DFT results

Crystal  Symmetry  Case  Method  Remark  Result  experiment
Sb$_{2}$SeO$_{6}$  No. 68  -  WC  -  calculated bandgap energy 1.36 eV  -
Hf$_{6}$ZrTiN$_{2}$  No. 123  P4/mmm order with 33% unlike pairs  r²SCAN  -  mass density 11.48 g cm⁻³; mean nearest-neighbour (NN) spacing 2.415 Å  -
BaFeTeO6  P312  -  r²SCAN  -  E$_{f}$ -1.85 eV atom⁻¹  -
Cd2Zn3Se5  I-4m2  +1.2% biaxial strain in the (001) plane  r²SCAN  -  average electron effective mass 0.11 m_e  -
LiAg3Cd2Ge2S4Se4  C2  -  HSE  -  calculated bandgap energy 1.38 eV  -
wurtzite ZnTe  -  -2% uniaxial strain along [11-20]  HSE12s  -  calculated smallest valence-to-conduction band gap at the same k-point 2.258 eV; reciprocal of the direction-averaged inverse hole effective mass 0.308 m_e  ZnTe (P63mc): band gap = 2.3 eV (nanostructure, micro-photoluminescence of single nanowires at room temperature); unstrained ZnTe (phase not stated): hole mass = 0.6 m_e (directional geometric average mass)
K2Li4SbAs  Pmm2  +0.75% biaxial strain in the (001) plane  r²SCAN  -  a 4.628 Å; b lattice parameter 6.948 Å; length of lattice vector c 6.360 Å; mass density 2.457 g cm⁻³; mean nearest-neighbour (NN) spacing 2.816 Å; minimum first-shell coordination distance d$_{min}$ of K 3.381 Å  -
Ca$_{2}$BiTlS$_{5}$  No. 36  at 6 GPa  PBE0-1/3  -  calculated smallest valence-to-conduction band gap at the same k-point 2.628 eV  -
Ag$_{2}$CaSiS$_{4}$  No. 31  +3% biaxial strain in the (001) plane  B3LYP  -  calculated smallest valence-to-conduction band gap at the same k-point 3.510 eV; median optical transition energy 7.439 eV  -
Au2CdGeS4  Pmn21  on the lattice of Ag2CdGeS4  r²SCAN  -  photon energy at which the absorption coefficient reaches 10 μm⁻¹ 2.625 eV; reflectance (589 nm) 25.62 %; index of refraction n for 589 nm light 3.018; index of refraction n for 193 nm light 2.189; extinction coefficient k at 193 nm 1.639  -
Nb$_{6}$Mo$_{5}$Pt  No. 71  -  DFT-LDA  -  electronic density of states near the Fermi level (within about 0.4 eV) 0.622 states/eV per atom  -
In5GaSb6  P3m1  at 2 GPa  r²SCAN  -  volume change -4.040 %  -
cubic Br6Rb2U  No. 225  -  v2-sregTM  doubtful  calculated bandgap energy 0.00 eV  -
LaAu$_{7}$O$_{12}$  No. 204  on the lattice of LaCu7O12  HSE  -  calculated bandgap energy 0.00 eV  -
TaTiNb$_{5}$Pd  No. 71  +1.2% uniaxial strain along [100]  r²SCAN  -  electronic density of states near the Fermi level (within about 0.2 eV) 1.273 states/eV per atom; E$_{strained}$ − E$_{unstrained}$ 0.985 meV/atom; tension-positive uniaxial stress 1.458 GPa  -
Nb$_{4}$W$_{2}$Mo$_{3}$  No. 164  -  SOGGA  -  electronic density of states near the Fermi level (within about 0.2 eV) 0.549 states/eV per atom  -
Mg$_{2}$CdZnS$_{4}$  No. 8  at 3 GPa  GGA-PBEsol  -  reciprocal of the direction-averaged inverse hole effective mass 0.483 m_e  -
monoclinic AgCNS  -  -  r2SCAN+rVV10  -  calculated bandgap energy 2.69 eV  AgCNS (C2/c): band gap = 3.4 eV (powder, nanostructure, diffuse reflectance)
Ag$_{4}$TeS$_{5}$  No. 87  -  CHGNet 0.3.0 (machine-learned potential)  -  atomic volume 20.3 Å³/atom  -
scheelite HfGeO$_{4}$  -  +2.4% biaxial strain in the (110) plane, other dimensions held  HSE  -  calculated bandgap energy 5.84 eV  -
MgPd$_{2}$O$_{3}$  No. 12  on the lattice of MgNi2O3  PBEsol+DMFT  -  largest persistent d-electron local moment in the paramagnet 1.419 Bohr magnetons; largest instantaneous d-shell magnetic moment 1.604 Bohr magnetons  -
TiMoCN  R3m  on the lattice of TiZrCN  GGA-PBEsol  -  electronic density of states near the Fermi level (within about 0.2 eV) 0.439 states/eV per atom; mean Fermi velocity ⟨v$_{F}$⟩ 4.504 10⁵ m/s  -
W$_{4}$MoN$_{5}$  No. 187  -1.5% biaxial strain in the (11-20) plane, other dimensions held  r²SCAN  -  mean nearest-neighbour (NN) spacing 2.154 Å; minimum first-shell coordination distance d$_{min}$ of N 2.129 Å; longest center-to-vertex distance in the N coordination polyhedron 2.204 Å  -
CoCu$_{3}$  No. 59  -  GGA-PBEsol  not the ground state  mass density 9.336 g cm⁻³; mean nearest-neighbour (NN) spacing 2.483 Å; a 4.097 Å; b lattice parameter 5.047 Å; length of lattice vector c 4.293 Å; average distance from the Cu site to its 12 nearest neighbors 2.504 Å  -
ZrCo$_{5}$  No. 216  -  PBEsol+SOC  -  electronic density of states near the Fermi level (within about 0.2 eV) 1.315 states/eV per atom; largest atomic spin magnetic moment 1.657 Bohr magnetons; maximum absolute m$_{orb}$ over all atomic sites 0.094 Bohr magnetons  -
Ti$_{3}$MoAl$_{2}$  No. 164  -0.75% uniaxial strain along [0001]  HSE  -  calculated bandgap energy 0.00 eV  -
In$_{2}$Ga$_{2}$N$_{3}$As  No. 156  +1.6% uniaxial strain along [0001]  r²SCAN  -  a 3.553 Å; length of lattice vector c 11.89 Å; mass density 6.211 g cm⁻³; mean nearest-neighbour (NN) spacing 2.075 Å; minimum first-shell coordination distance d$_{min}$ of N 1.942 Å; longest center-to-vertex distance in the N coordination polyhedron 2.196 Å  -
Mg$_{2}$Cu$_{3}$Ge  No. 194  -  MS2  -  E$_{f}$ -0.23 eV atom⁻¹  -
MnN$_{2}$Se$_{2}$  No. 164  +3% biaxial strain in the (0001) plane  r2SCAN+rVV10  -  a 3.637 Å; length of lattice vector c 9.728 Å; mass density 3.589 g cm⁻³; mean nearest-neighbour (NN) spacing 1.944 Å; minimum first-shell coordination distance d$_{min}$ of N 1.108 Å; longest center-to-vertex distance in the N coordination polyhedron 1.108 Å  -
C$_{7}$H$_{4}$BrNSe  No. 4  -  DFT-LDA  -  reciprocal of the direction-averaged inverse hole effective mass 5.356 m_e  -
Ta$_{6}$InSn  No. 200  -  GGA-PBEsol  -  atomic volume 18.2 Å³/atom  -
hexagonal WO$_{3}$  No. 191  +1% biaxial strain in the (11-20) plane  HSE  -  calculated smallest valence-to-conduction band gap at the same k-point 2.448 eV; E$_{strained}$ − E$_{unstrained}$ 4.651 meV/atom; mean in-plane normal stress in the tension-positive convention 5.253 GPa  unstrained WO3 (P21/c): smallest direct gap = 3.5 eV (direct optical gap, photoelectrochemical)